DFT results

AsK<sub>4</sub>Na<sub>2</sub>Sb (No. 187) was studied in WC, where its average volume per atom equals 34.4 A^3/atom. the hafnium zirconium molybdenum nitride HfZr<sub>2</sub>MoN<sub>4</sub> (No. 139) was studied in r²SCAN, where its average volume per atom equals 11.5 A^3/atom. AlB<sub>3</sub>N<sub>4</sub> (No. 115) was studied in PET-OMat-S (machine-learned potential), where its average volume per atom equals 7.0 A^3/atom. RhPt<sub>2</sub>Zn intermetallic (No. 65) was studied in HSE, where its average volume per atom equals 14.3 A^3/atom. Experiment gives B2CaO6Sn (R-3) a volume of 10.96 Å³/atom (diffraction). Within GGA-PBEsol, B<sub>2</sub>CaO<sub>6</sub>Sn (No. 167) is found to have an average volume per atom of 11.1 A^3/atom. GeSiTi<sub>4</sub> (No. 97) was studied in PET-OMat-S (machine-learned potential), where its average volume per atom equals 16.0 A^3/atom. Hg<sub>3</sub>Se<sub>4</sub>Te<sub>2</sub>Zn<sub>3</sub> (No. 8) (pressurized to 1.5 GPa) was studied in Stillinger-Weber (force field), where its average volume per atom equals 26.6 A^3/atom. La<sub>3</sub>Ga<sub>2</sub> intermetallic (No. 139) ((001) plane strained biaxially by -1.5%) was studied in r²SCAN, where its average volume per atom equals 28.2 A^3/atom. Within LDA, LiYAuAl intermetallic (No. 216) is found to have an average volume per atom of 17.6 A^3/atom. Within GGA-PBEsol, L12 Co<sub>3</sub>Nb (No. 221) is found to have an average volume per atom of 11.5 A^3/atom. In experiments on MgF2 (P42/mnm), the volume is 10.88 Å³/atom (diffraction). the magnesium fluoride MgF<sub>2</sub> (No. 60) was studied in PET-MAD-S 1.6+D3(BJ) (machine-learned potential), where its average volume per atom equals 10.5 A^3/atom. Within HISS, AlGe (Cm) is found to have an average volume per atom of 20.6 A^3/atom. Within optPBE-vdW, AsGaHRb (No. 156) is found to have an average volume per atom of 23.7 A^3/atom. Within r2SCAN+rVV10, InNO<sub>2</sub>Zn<sub>2</sub> (No. 36) is found to have an average volume per atom of 12.9 A^3/atom. Within r²SCAN, Ge<sub>3</sub>Si<sub>5</sub> (No. 160) (ε_[0001] = -1.6%, uniaxial) is found to have an average volume per atom of 20.8 A^3/atom. Within GGA-PBEsol, Ta2Nb3W (Cmmm) is found to have an average volume per atom of 17.2 A^3/atom. BaSrMg4 (Imm2) was studied in PET-OMat-S (machine-learned potential), where its average volume per atom equals 34.8 A^3/atom. Ti<sub>6</sub>Nb<sub>2</sub>VZn<sub>3</sub> intermetallic (No. 65) was studied in GGA-PBEsol, where its average volume per atom equals 15.6 A^3/atom. Measurements on unstrained CdSe (P63mc) find a volume of 28.05 Å³/atom (diffraction). zinc-blende CdSe ((110) plane strained biaxially by -1.2%) was studied in PBEsol+D3(BJ), where its average volume per atom equals 26.9 A^3/atom. Within r2SCAN+D3(BJ), PSb (No. 164) is found to have an average volume per atom of 27.6 A^3/atom. Within r²SCAN, In<sub>2</sub>CuAu intermetallic (No. 38) is found to have an average volume per atom of 19.7 A^3/atom. GeMgTe<sub>2</sub> (No. 166) was studied in AM05, where its average volume per atom equals 26.8 A^3/atom. Within HSE, AgNi2AlO4 (I-42m) is found to have an average volume per atom of 11.9 A^3/atom. Within LDA, NiP<sub>2</sub>Si (No. 115) is found to have an average volume per atom of 16.2 A^3/atom. Sc2TiO (P63/mmc) was studied in GGA-PBEsol, where its average volume per atom equals 15.5 A^3/atom. Experimentally, AuIn2 (Fm-3m) has a volume of 22.91 Å³/atom (diffraction). Within HSE, fluorite-type AuIn<sub>2</sub> is found to have an average volume per atom of 23.8 A^3/atom. Within rVV10, the manganese nickel palladium oxide MnNiPdO<sub>6</sub> (No. 149) is found to have an average volume per atom of 10.8 A^3/atom. ordered Zn0.2Hg0.8S0.2Se0.2Te0.6 (#8) was studied in WC, where its average volume per atom equals 30.2 A^3/atom. SrLaNO (R3m) was studied in r²SCAN, where its average volume per atom equals 18.1 A^3/atom. As measured, PdTe2 (P-3m1) has a volume of 23.90 Å³/atom (113 K, diffraction). the palladium telluride PdTe<sub>2</sub> (No. 58) was studied in GGA-PBEsol, where its average volume per atom equals 24.9 A^3/atom. Within vdW-DF2, AgPdCuSn intermetallic (No. 119) is found to have an average volume per atom of 18.9 A^3/atom. Within r2SCAN+rVV10, InGaBi<sub>2</sub> intermetallic (No. 115) is found to have an average volume per atom of 34.6 A^3/atom.